First-principles data

Compound & Space group & Case & Theory & Remark & Result & experiment \\
\hline
PbNiTl$_{2}$Te$_{4}$ & I$\bar{4}$2m, No. 121 & - & GGA-PBEsol & - & density 8.745 g/cm³; mean distance to the nearest neighbour 2.734 Å; lattice constant a 8.294 Å; lattice constant c 6.543 Å; mean distance from the Pb site to its 4 nearest neighbours 3.177 Å & - \\
ordered ZnSe$_{0.5}$Te$_{0.5}$ & P3m1, No. 156 & - & GGA-PBEsol & - & density 5.566 g/cm³; mean distance to the nearest neighbour 2.492 Å; lattice constant a 4.136 Å; lattice constant c 6.795 Å; mean distance from the Zn site to its 4 nearest neighbours 2.540 Å & - \\
TlI-type thallium chloride & - & - & GGA-PBE & - & density 5.999 g/cm³; mean distance to the nearest neighbour 3.010 Å; lattice constant a 4.394 Å; lattice constant b 12.78 Å; lattice constant c 4.727 Å; shortest distance from Tl to another atom 3.010 Å & TlCl (cubic, Pm-3m): density 7.004 g/cm³ \\
zirconium nitride (ZrN) & P6$_{3}$/mmc, No. 194 & - & GGA-PBE & - & density 6.968 g/cm³; mean distance to the nearest neighbour 2.327 Å; lattice constant a 3.194 Å; lattice constant c 5.678 Å; mean distance from the Zr site to its 6 nearest neighbours 2.327 Å & ZrN (NaCl type, Fm-3m): density 7.349 g/cm³ (X-ray density) \\
Fe3Al & Fm-3m & - & GGA-PBEsol & - & density 7.030 g/cm³; mean distance to the nearest neighbour 2.462 Å; lattice constant a 5.685 Å; mean distance from the Al site to its 8 nearest neighbours 2.462 Å & density 6.7 g/cm³, a = 5.78 Å (DO3, given for 25-35 at.% Al) \\
Bi2PbZrO6 & Pmm2 & - & GGA-PBEsol & - & density 7.862 g/cm³; mean distance to the nearest neighbour 2.136 Å; lattice constant a 3.727 Å; lattice constant b 7.824 Å; lattice constant c 5.885 Å; mean distance from the Zr site to its 5 nearest neighbours 2.041 Å & - \\
LiCo2O4 & Imma & - & GGA-PBEsol & not the ground state & density 5.006 g/cm³; mean distance to the nearest neighbour 1.836 Å; lattice constant a 5.579 Å; lattice constant b 5.630 Å; lattice constant c 7.976 Å; mean distance from the Co site to its first shell of neighbours 1.851 Å & - \\
Pd$_{9}$PtFeMn & P3m1, No. 156 & - & GGA-PBEsol & - & density 12.20 g/cm³; mean distance to the nearest neighbour 2.691 Å; lattice constant a 5.453 Å; lattice constant c 6.682 Å; mean distance from the Pd site to its 12 nearest neighbours 2.727 Å & - \\
ordered Mg$_{0.5}$Cd$_{0.25}$Zn$_{0.25}$Te & P3m1, No. 156 & P3m1 configuration, 10% heteroatomic pairs & GGA-PBEsol & - & density 4.748 g/cm³; mean distance to the nearest neighbour 2.736 Å; lattice constant a 4.486 Å; lattice constant c 29.57 Å & - \\
GeYSbS4 & I-4m2 & - & GGA-PBE & - & density 4.157 g/cm³; mean distance to the nearest neighbour 2.719 Å; lattice constant a 5.494 Å; lattice constant c 10.89 Å; mean distance from the Y site to its 6 nearest neighbours 2.738 Å & - \\
hafnium carbide (HfC) & R3m, No. 160 & - & GGA-PBEsol & - & density 10.25 g/cm³; mean distance to the nearest neighbour 2.148 Å; lattice constant a 3.602 Å; lattice constant c 90.63 Å; mean distance from the Hf site to its 4 nearest neighbours 2.161 Å & HfC (cubic, Fm-3m): density 12.76 g/cm³ (theoretical density) \\
tantalum disulfide (TaS$_{2}$) & Pa$\bar{3}$, No. 205 & - & PBE+D3(BJ) & - & density 7.456 g/cm³; mean distance to the nearest neighbour 2.468 Å; lattice constant a 6.021 Å; shortest distance from Ta to another atom 2.468 Å & TaS2 (trigonal): density 7.16 g/cm³ (powder, x-ray diffraction) \\
In$_{2}$NSb & P3m1, No. 156 & - & r²SCAN & - & density 6.327 g/cm³; mean distance to the nearest neighbour 2.325 Å; lattice constant a 3.393 Å; lattice constant c 9.618 Å; mean distance from the N site to its 4 nearest neighbours 2.142 Å & - \\
CuTiO2 & R3m & - & r²SCAN & - & density 5.916 g/cm³; mean distance to the nearest neighbour 2.106 Å; lattice constant a 2.906 Å; lattice constant c 16.52 Å; mean distance from the Cu site to its 6 nearest neighbours 2.310 Å & - \\
defect chalcopyrite Al$_{2}$HgTe$_{4}$ & - & - & GGA-PBEsol & - & density 5.749 g/cm³; mean distance to the nearest neighbour 2.662 Å; lattice constant a 6.124 Å; lattice constant c 11.78 Å; mean distance from the Al site to its 4 nearest neighbours 2.638 Å & density 5.7 g/cm³, a = 6.004, c = 12.11 Å (defect chalcopyrite (uncertain), 298 K) \\
AlGa$_{2}$LuO$_{6}$ & Cm, No. 8 & - & GGA-PBEsol & - & density 6.387 g/cm³; mean distance to the nearest neighbour 1.859 Å; lattice constant a 12.56 Å; lattice constant b 3.138 Å; lattice constant c 5.917 Å; β of the conventional cell 102.9 ° & - \\
GaSr$_{2}$SbO$_{6}$ & P4/mmm, No. 123 & - & GGA-PBE & - & density 5.978 g/cm³; mean distance to the nearest neighbour 2.117 Å; lattice constant a 3.979 Å; lattice constant c 8.119 Å; mean distance from the Sr site to its 12 nearest neighbours 2.842 Å & GaSr2SbO6 (tetragonal, I4/m): density 6.22 g/cm³ \\
SnCdO$_{2}$ & P4/nmm, No. 129 & - & rev-vdW-DF2 & - & density 5.423 g/cm³; mean distance to the nearest neighbour 2.255 Å; lattice constant a 4.140 Å; lattice constant c 9.400 Å; mean distance from the Cd site to its 4 nearest neighbours 2.201 Å & - \\
β-silicon nitride & - & - & r²SCAN & - & density 3.202 g/cm³; mean distance to the nearest neighbour 1.731 Å; lattice constant a 7.605 Å; lattice constant c 2.905 Å; mean distance from the Si site to its 4 nearest neighbours 1.734 Å & density 3.2 g/cm³ (ceramic, hot-pressed, >95% Si3N4), a = 7.601, c = 2.906 Å (200 K, diffraction) \\
CoFe$_{7}$ & Im$\bar{3}$m, No. 229 & +2% (001) biaxial strain & r²SCAN & - & density 7.971 g/cm³; mean distance to the nearest neighbour 2.479 Å; shortest distance from Fe to its first shell of neighbours 2.479 Å; longest distance from Fe to its first shell of neighbours 2.479 Å; strain normal to the (001) plane -2.584 % & - \\
ordered BaTi$_{0.5}$Zr$_{0.5}$O$_{3}$ & P4mm, No. 99 & - & GGA-PBEsol & - & density 6.130 g/cm³; mean distance to the nearest neighbour 2.139 Å; lattice constant a 5.747 Å; lattice constant c 4.180 Å; mean distance from the Zr site to its 6 nearest neighbours 2.095 Å & - \\
HfZrI8 & P2 & - & PBE+D3(BJ) & - & density 5.360 g/cm³; mean distance to the nearest neighbour 2.774 Å; lattice constant a 7.009 Å; lattice constant b 8.352 Å; lattice constant c 7.166 Å; β of the conventional cell 108.4 ° & - \\
Hg$_{2}$CuAuSi$_{2}$ & F222, No. 22 & - & GGA-PBEsol & - & density 11.33 g/cm³; mean distance to the nearest neighbour 2.677 Å; lattice constant a 5.301 Å; lattice constant b 8.329 Å; lattice constant c 9.529 Å; mean distance from the Hg site to its 13 nearest neighbours 3.022 Å & - \\
MoNbTe$_{4}$ & Cm, No. 8 & - & r²SCAN+rVV10 & - & density 7.421 g/cm³; mean distance to the nearest neighbour 2.738 Å; lattice constant a 13.86 Å; lattice constant b 3.637 Å; lattice constant c 6.282 Å; β of the conventional cell 98.76 ° & - \\